Calculated properties

Compound  Space group  System  Method  Result  measured
RaIn4Te7  Pc  temperature: 300  r²SCAN  maximum directional lattice thermal conductivity at 300 K from the Boltzmann transport equation with r2SCAN 0.28 W/m-K; isotopically pure average lattice thermal conductivity at 300 K (r2SCAN, BTE) 0.23 W/m-K; Γ_4ph/Γ_total of heat-carrying phonons at 300 K (r2SCAN, BTE) 19.2 %; r2SCAN BTE mean free path Λ50 at 50% thermal conductivity accumulation at 300 K 7.0 nm; r2SCAN phonon thermal conductivity in the a direction at 300 K from Boltzmann transport theory 0.27 W/m-K; κ_lat,b (300 K, BTE, r2SCAN) 0.20 W/m-K  -
Y2TeO6  P321  -  r²SCAN  magnetization M 0.00 μB per atom  -
SmNiB4  Cmmm  -  r²SCAN  ρ(300 K) 28.8 micro-ohm cm  -
O₂V  P4₂nm  -  r²SCAN  atomic volume 9.8 A^3/atom  O2V (P21/c): volume = 9.84 Å³/atom (diffraction)